First-principles data

Formula	Symmetry	Case	Method	Remark	Formation energy [eV per atom]	measured
GeBiSbTe4	C2/m, no. 12	-	LDA	doubtful: it includes the strain energy of another functional's geometry	0.00	-
WC-type niobium nitride	-	-	vdW-DF	doubtful: it includes the strain energy of another functional's geometry	-1.34	NbN (phase not stated): formation enthalpy -59 kcal/mol (298 K)
1T-PtSe2	P-3m1	-	PBE+D3(BJ)	-	-0.38	-
LaCe2Ir9	R3m	-	LDA	-	-0.52	-
β-PbO	Pbcm	-	LDA	doubtful: it includes the strain energy of another functional's geometry	-1.31	formation enthalpy -217.8 kJ/mol (298.15 K, yellow form)
4Hc-tantalum diselenide	P63mc, no. 186	freestanding sheet, 1 layer	rev-vdW-DF2	doubtful: it includes the strain energy of another functional's geometry	-0.74	-
ordered AlSb0.4P0.4As0.2	C2, no. 5	-	PBE	-	-0.38	-
BiSbSe3	R3m, no. 160	-	PBE+D3(BJ)	-	-0.33	-
CdZn2Se3	Imm2, no. 44	-	PBE	-	-0.67	-
CaTiO3	R-3	-	PBEsol	-	-3.23	CaTiO3 (α): formation enthalpy -1658.5 kJ/mol (298 K)
MoSeTe	P-3m1, no. 164	freestanding sheet, 1 layer	PET-OMAD-S+D3(BJ) (machine-learned potential)	-	-0.26	-
ordered Mg0.5Zn0.5Ge2O5	Amm2, no. 38	-	r²SCAN	-	-1.87	-
MoPt2-type VPt2	Immm, no. 71	-	PW91+SOC	doubtful: it includes the strain energy of another functional's geometry	-0.52	formation enthalpy -111.6 kJ/mol (direct synthesis calorimetry at 1473 K)
KYAl8	C2/m, no. 12	-	PBE	doubtful: it includes the strain energy of another functional's geometry	-0.09	-
Y4HfTi2SnO14	C2/m, no. 12	-	TPSS	-	-3.28	-
NiCu5	P4/mmm, no. 123	-	PBEsol	-	0.01	-
γ-InSe	R3m	sheet, 1 layer	LDA	doubtful: it includes the strain energy of another functional's geometry	-0.43	-
ScSnGeSbSe5	P3m1, no. 156	-	LDA	doubtful: it includes the strain energy of another functional's geometry	-0.62	-
Sn2PbGeSe4	-	freestanding sheet	PET-MAD-S 1.6 (machine-learned potential)	-	-0.36	-
Nb2TaMoS4Se4	-	freestanding sheet	SevenNet-l3i5 (machine-learned potential)	-	-0.90	-
VTaSe4	Cmmm, no. 65	-	PET-OMat-S (machine-learned potential)	-	-0.59	-
ordered In0.2Ga0.4Al0.4P	R3m, no. 160	-	PBEsol	-	-0.41	-
MgCdPbO4	Imma, no. 74	-	MACE-MPA-0 (machine-learned potential)	-	-1.56	-
Sc3Zr3FeTe2	Amm2, no. 38	-	r²SCAN	doubtful: it includes the strain energy of another functional's geometry	-0.59	-
ZrTi5N6	C2/m, no. 12	-	MACE-MPA-0 (machine-learned potential)	-	-1.74	-
Na4MgTe2Cl2	I4/mmm, no. 139	-	LDA	doubtful: it includes the strain energy of another functional's geometry	-1.23	-
ordered NbWS1.5Se2Te0.5	Cm, no. 8	-	r2SCAN+rVV10	doubtful: it includes the strain energy of another functional's geometry	-0.82	-
ordered In0.5Ga0.5Se	Pm, no. 6	-	LDA	doubtful: it includes the strain energy of another functional's geometry	-0.50	-
NiAs-type SnCu	-	-	PBE+D3(BJ)	doubtful: it includes the strain energy of another functional's geometry	-0.03	-
ordered GeTe0.5Se0.5	-	freestanding sheet	LDA	-	0.00	-
FeB4	Pnnm	-	PBE	doubtful: it includes the strain energy of another functional's geometry	-0.17	-
silica (SiO2)	P6222, no. 180	-	PBE	doubtful: it includes the strain energy of another functional's geometry	-2.80	SiO2 (cristobalite): formation enthalpy -909.5 kJ/mol (298 K, marked uncertain)